With HSE06 hybrid DFT, we obtain for orthorhombic AlLa₄LiO₈ [Cmmm, #65] a computed least direct gap of 3.89 eV and a computed band gap with spin-orbit coupling of 3.71 eV. Calculations on Yb2O2S [P-3m1] with HSE06 hybrid DFT yield a computed least direct gap of 3.11 eV. With r2SCAN meta-GGA, we obtain for MnPaSeS2 [P21/m] a computed least direct gap of 0.40 eV and a computed band gap with spin-orbit coupling of 0.25 eV. Calculations on tetragonal Rb₂UO₄ (rubidium monouranate) [I4/mmm, #139] with HSE06 hybrid DFT yield a computed least direct gap of 3.96 eV, a computed band gap with spin-orbit coupling of 3.11 eV and a computed least direct gap with spin-orbit coupling of 3.57 eV. With HSE06 hybrid DFT, we obtain for cubic MoSrBa₂O₆ [Fm3̄m, #225] a computed least direct gap of 3.51 eV and a computed band gap with spin-orbit coupling of 3.46 eV. With HSE06 hybrid DFT, we obtain for spinel CdYb₂Se₄ a computed least direct gap of 1.49 eV. With HSE06 hybrid DFT, we obtain for monoclinic SnHgK₂O₄ [C2, #5] a computed least direct gap of 3.31 eV, a computed band gap with spin-orbit coupling of 2.69 eV and a computed least direct gap with spin-orbit coupling of 3.32 eV. With HSE06 hybrid DFT, we obtain for FrRb(O2)2 [C2/m] a computed least direct gap of 2.28 eV and a computed band gap with spin-orbit coupling of 2.07 eV. With HSE06 hybrid DFT, we obtain for Cu9V4O18Cl2 [P-1] a computed least direct gap of 2.74 eV. With HSE06 hybrid DFT, we obtain for C6H8K2O8 [P21/c] a computed least direct gap of 6.69 eV and a computed band gap with spin-orbit coupling of 6.65 eV. Calculations on rhombohedral PaNi₃O₆ [R3, #146] with HSE06 hybrid DFT yield a computed least direct gap of 1.63 eV and a computed band gap with spin-orbit coupling of 1.49 eV. Calculations on rhombohedral AmLiSe₂ [R3̄m, #166] with HSE06 hybrid DFT yield a computed least direct gap of 1.60 eV. Calculations on cubic Bi₄Au₃Nd₃ [I4̄3d, #220] with r2SCAN+rVV10 (remark: 4f levels left out) yield a computed least direct gap of 0.62 eV. Calculations on monoclinic AuPO₄ (gold(III) phosphate) [C2/c, #15] with GW (G₀W₀@r2SCAN) yield a computed least direct gap of 4.26 eV, a quasiparticle weight at valence top of 0.75, a quasiparticle weight at conduction bottom of 0.77, a computed band gap with spin-orbit coupling of 4.30 eV and a computed least direct gap with spin-orbit coupling of 4.30 eV. Calculations on K2PbI4 [Cmmm] with HSE06 hybrid DFT yield a computed least direct gap of 3.89 eV, a computed band gap with spin-orbit coupling of 3.01 eV and a computed least direct gap with spin-orbit coupling of 3.19 eV. With HSE06 hybrid DFT, we obtain for triclinic C₈H₁₁NO₃S₂ [P1̄, #2] a computed least direct gap of 3.65 eV and a computed band gap with spin-orbit coupling of 3.61 eV. Calculations on hexagonal BaPtO₃ (barium platinate) [P6₃cm, #185] with HSE06 hybrid DFT yield a computed least direct gap of 3.76 eV, a computed band gap with spin-orbit coupling of 3.54 eV and a computed least direct gap with spin-orbit coupling of 3.60 eV. With HSE06 hybrid DFT, we obtain for monoclinic LuLiP₂S₆ [C2/c, #15] a computed least direct gap of 4.02 eV and a computed band gap with spin-orbit coupling of 3.79 eV. Calculations on C12H13CuN3O6 [P-1] with HSE06 hybrid DFT yield a computed least direct gap of 2.41 eV. Calculations on rhombohedral VNa₂KBr₆ [R3, #146] with HSE06 hybrid DFT yield a computed least direct gap of 2.86 eV. Calculations on monoclinic Ti₄Y₃LaO₁₂ [Pm, #6] with r2SCAN+U yield a computed least direct gap of 1.16 eV. Calculations on tetragonal Bi₂Ca₂KCs [P4mm, #99] with HSE06 hybrid DFT yield a computed least direct gap of 1.63 eV, a computed band gap with spin-orbit coupling of 1.11 eV and a computed least direct gap with spin-orbit coupling of 1.18 eV. With HSE06 hybrid DFT, we obtain for triclinic In₂MnF₆ [P1̄, #2] a computed least direct gap of 3.83 eV. Calculations on rhombohedral LaTlTeS [R3̄m, #166] with HSE06 hybrid DFT yield a computed least direct gap of 2.06 eV, a computed band gap with spin-orbit coupling of 1.67 eV and a computed least direct gap with spin-orbit coupling of 1.76 eV. Calculations on rhombohedral FeFrF₆ [R3̄m, #166] with HSE06 hybrid DFT yield a computed least direct gap of 4.05 eV and a computed band gap with spin-orbit coupling of 3.94 eV. With HSE06 hybrid DFT, we obtain for monoclinic PuUNa₂Br₈ [P2/m, #10] a computed least direct gap of 1.72 eV. With HSE06 hybrid DFT, we obtain for tetragonal TmRbTe₄ [P4/nbm, #125] (remark: 4f levels left out) a computed least direct gap of 1.56 eV, a computed band gap with spin-orbit coupling of 0.56 eV and a computed least direct gap with spin-orbit coupling of 1.49 eV. Calculations on rhombohedral BiAsTeSe₂ [R3m, #160] with HSE06 hybrid DFT yield a computed least direct gap of 0.69 eV, a computed band gap with spin-orbit coupling of 0.24 eV and a computed least direct gap with spin-orbit coupling of 0.24 eV. As measured, TeO3 (VF3-type rhombohedral (phase I, beta-TeO3), R-3c) has a band gap of 3.25 eV (powder). Calculations on orthorhombic TeO₃ (tellurium(VI) oxide) [Pna2₁, #33] with r2SCAN meta-GGA yield a computed least direct gap of 1.74 eV and a computed band gap with spin-orbit coupling of 1.66 eV. Calculations on monoclinic Ga₂Ca₃Cl₈ [C2/m, #12] with HSE06 hybrid DFT yield a computed least direct gap of 5.04 eV and a computed band gap with spin-orbit coupling of 4.96 eV. Calculations on orthorhombic MnBiS₂Cl [Pnma, #62] with r2SCAN meta-GGA yield a computed least direct gap of 2.17 eV and a computed band gap with spin-orbit coupling of 1.33 eV. With HSE06 hybrid DFT, we obtain for Zn2Cr2O7 [Cm] a computed least direct gap of 2.19 eV.